Compound & Space group & experiment & Method & Atomic volume [Å³/atom] \\
\hline
CoNiBeSi & R3̄m & - & r2SCAN meta-GGA & 9.7 \\
RbPtSi & P4/nmm & - & vdW-DF3-opt2 & 31.7 \\
KHgBi & R3m & - & r²SCAN+rVV10 & 37.6 \\
delafossite AgScO₂ & - & - & r2SCAN meta-GGA & 13.8 \\
beryllium sulfate & I4̄ & volume = 11.59 Å³/atom (diffraction) & r2SCAN meta-GGA & 11.6 \\
Sb₂OSe₂ & P2₁/m & - & vdW-DF-cx & 22.5 \\
Bi4I3Br & Cm & - & r²SCAN+rVV10 & 39.5 \\
TiVB₂P & R3m & - & r2SCAN meta-GGA & 10.6 \\
KGeSiH & P3m1 & - & r2SCAN meta-GGA & 20.6 \\
Cu₂BeF₆ & P2₁/c & - & r²SCAN+rVV10 & 10.8 \\
NaAuTe₂ & Cmcm & - & r²SCAN+rVV10 & 33.3 \\
Zr2TiSnO8 & P2 & - & HSE06 hybrid DFT & 11.7 \\
2H-CuAlO2 & P63/mmc & volume = 9.99 Å³/atom (diffraction) & r²SCAN+rVV10 & 9.8 \\
KBaPS₄ & Pnma & volume = 28.05 Å³/atom (diffraction) & r²SCAN+rVV10 & 27.3 \\
LiRh & P6̄m2 & - & r2SCAN meta-GGA & 13.2 \\
TbTl & Cmcm & TbTl (Pm-3m): volume = 26.58 Å³/atom (diffraction) & r2SCAN meta-GGA & 28.5 \\
Ti₂O₂F & I4/mmm & - & r2SCAN meta-GGA & 10.4 \\
CaRhSi₂ & P2₁/m & - & DFT (PBEsol) & 17.7 \\
GaNH₂ & P3m1 & - & r²SCAN+D4 & 10.2 \\
Mg₆IrGe₂H₆ & P3̄m1 & - & r2SCAN meta-GGA & 13.5 \\
LiPd7 & Fm-3m & - & r2SCAN meta-GGA & 14.6 \\
AuNbS₂ & P6₃/mmc & - & DFT (PBEsol) & 18.1 \\
AuSe₆Cl₂ & P1̄ & - & rev-vdW-DF2 & 25.2 \\
MgMnGe & P4/nmm & volume = 17.21 Å³/atom (diffraction) & r2SCAN meta-GGA & 17.5 \\